Computed values

Crystal  Symmetry  Method  Volume per atom [Å3/atom]  observed
BeI2  I41/acd  LAK  35.2  volume 33.01 Å³/atom (diffraction)
CdSb  Pbca  rev-vdW-DF2  29.4  volume 28.46 Å³/atom (diffraction)
MgCu2-type HfMo2  -  BLYP  18.7  volume 17.90 Å³/atom (diffraction)
Tl2CdSnSe4  I-42m  r2SCAN+D3  28.0  -
LaAgSb2  P4/nmm  optB86b-vdW  26.2  -
TaCl3  C2/m  PET-MAD (a learned potential that was trained on r2SCAN), at its own relaxed structure and not DFT's  24.0  TaCl3 (Fd-3m): volume 41.17 Å³/atom (diffraction)
V5Si3  I4/mcm  revTPSS  12.7  volume 13.21 Å³/atom (diffraction)
half-Heusler YPtSb  -  optB86b-vdW  23.7  volume 23.05 Å³/atom (diffraction)
ThMn12-type TiBe12  -  DFT-r2SCAN  8.6  -
orthorhombic GeS2  Fdd2  vdW-DF-cx  25.3  volume 24.82 Å³/atom (diffraction)
Gd(NO3)(OH)2  P21  optB86b-vdW  10.0  volume 10.11 Å³/atom (296 K, diffraction)
KInS2  C2/c  optB86b-vdW  27.9  volume 27.91 Å³/atom (diffraction)
Ag7PbP3S12  P2_1/c  vdW-DF-cx  20.9  volume 21.37 Å³/atom (293 K, diffraction)
Ba(IO3)2·H2O  C2/c  rVV10  15.0  volume 14.91 Å³/atom (diffraction)
Cr3C2  Pnma  RPBE  8.9  volume 8.98 Å³/atom (diffraction)
NdB6  Pm-3m  r2SCAN+D4  10.0  volume 10.05 Å³/atom (diffraction)
Yb2Ni12P7  P-6  rVV10  12.7  volume 12.36 Å³/atom (diffraction)
GaF3  R-3c  HSEsol  11.7  volume 11.77 Å³/atom (293 K, diffraction)
rock-salt PbSe  Fm-3m  PBEsol, at 300 K with vibrations, on the crystal relaxed again in that  28.9  volume 28.67 Å³/atom (298 K, diffraction)
B2 RhAl  Pm-3m  RPBE  13.8  -
apatite Ca5(PO4)3F  -  revPBE+D3  12.6  volume 12.51 Å³/atom (diffraction)
Heusler Co2MnSi  Fm-3m  DFT-r2SCAN  10.9  volume 11.09 Å³/atom (diffraction)
BiTeCl  P63mc  HSE06+D3  31.2  -
Re2C  P6_3/mmc  optB86b-vdW  11.6  -